Calculated properties

| compound | space group | case | measured | theory | remark | maximum site-projected spin moment [μ_B] |
|---|---|---|---|---|---|---|
| H₄MnO₂Br₂ | C2/m, No. 12 | - | - | DFT (r2SCAN) | not the ground state | 4.355 |
| Cs₂IrCl₄Br₂ | I4/mmm, No. 139 | (100) surface plane, 14.8 Å slab | - | hybrid DFT (HSE06) | - | 0.672 |
| ε-HFeO₂ | - | (100) surface plane, 8.3 Å slab | - | r²SCAN+rVV10 | - | 4.173 |
| SmSeO₃Cl | Pnma, No. 62 | - | - | DFT (r2SCAN) | - | 4.842 |
| tetragonal PbTiO3 | P4mm | V substituting for Ti, 25% V | - | DFT (r2SCAN) | doubtful: differences from other cells or methods may come from unequal k-meshes, smearings or other settings | 0.755 |
| SrAgVTe₃ | P2₁/m, No. 11 | (010) surface plane, 4.2 Å slab | - | hybrid DFT (HSE06) | - | 2.105 |
| 6H-perovskite Ba₃LaRu₂O₉ | - | - | ordered moment = 1.4 μB (6-layer polytype, for Ru, 1.6 K, neutron powder diffraction) | HLE17 | - | 1.852 |
| gadolinium oxytelluride | I4/mmm, No. 139 | (101) surface plane, 3.7 Å slab | - | hybrid DFT (HSE06) | - | 6.852 |
| K2VBr6 | Fm-3m | (111) surface, 5.9 Å film | - | hybrid DFT (HSE06) | - | 1.087 |
| Rb3MnH5 | I4/mcm | - | - | DFT (LDA) | not the ground state | 4.644 |
| Cs2MoOBr5 | I4mm | (100) surface, 7.5 Å film | - | r²SCAN+D3(BJ) | - | 0.459 |
| Cs2NaUCl6 | Fm-3m | - | - | HISS | - | 2.694 |